ordered BaSe₀.₇₅Te₀.₂₅ in No. 139, uniaxial [110] strain of +1%; r2SCAN+D3(BJ); volume per atom 38.1 Å^3/atom
V₂Sn in No. 139, biaxially strained by +1% in the (100) plane; r²SCAN; volume per atom 15.8 Å^3/atom
Zr6PtCu in Pm-3; MACE-MPA-0 (machine-learned potential); volume per atom 20.2 Å^3/atom
ordered Hf₀.₅Zr₀.₅Mn₂ in No. 216; HSE (remark: doubtful); volume per atom 18.2 Å^3/atom
T-YNbO₄, uniaxial [001] strain of -0.75%; r2SCAN+D3(BJ); volume per atom 12.2 Å^3/atom; vs experiment: unstrained YNbO4 (C2/c): volume 12.22 Å³/atom (diffraction)
InGa₃P₃Sb in No. 156; PBE0; volume per atom 23.7 Å^3/atom
epsilon-Au₃In, biaxially strained by -0.75% in the (001) plane; r²SCAN; volume per atom 18.3 Å^3/atom; vs experiment: unstrained Au3In (Pmmn): volume 17.98 Å³/atom (diffraction)
K₃HF₂ in No. 71; GGA-PBEsol; volume per atom 19.5 Å^3/atom